Simulation summary

HfMoO5 in Pm by DFT (r2SCAN) → average volume per atom 13.5 Å^3/atom
HfRuN2 in P-6m2 by PET-OMAD-S (machine-learned potential) → average volume per atom 10.6 Å^3/atom
lithium gallate in P4_12_12 by MACE-MPA-0 (machine-learned potential) → average volume per atom 11.7 Å^3/atom [observed: LiGaO2 (Pna21): volume 10.75 Å³/atom (diffraction)]
SiSn in P3m1 by GFN1-xTB (tight binding) → average volume per atom 27.0 Å^3/atom
orthorhombic NiGe in Pnma, -1% biaxial strain in the (001) plane by DFT-PBE → average volume per atom 13.6 Å^3/atom [observed: unstrained NiGe (Pnma): volume 13.40 Å³/atom (diffraction)]
SrCaTi2O6 in I-42m, under biaxial strain of -4.5% in the (001) plane by rigid-ion Morse (force field) → average volume per atom 11.2 Å^3/atom
WMoAl10 in P312, +1% biaxial strain in the (10-10) plane by DFT-PBE → average volume per atom 15.7 Å^3/atom
AlGaMgSe4 in R3m by DFT-PBE → average volume per atom 24.7 Å^3/atom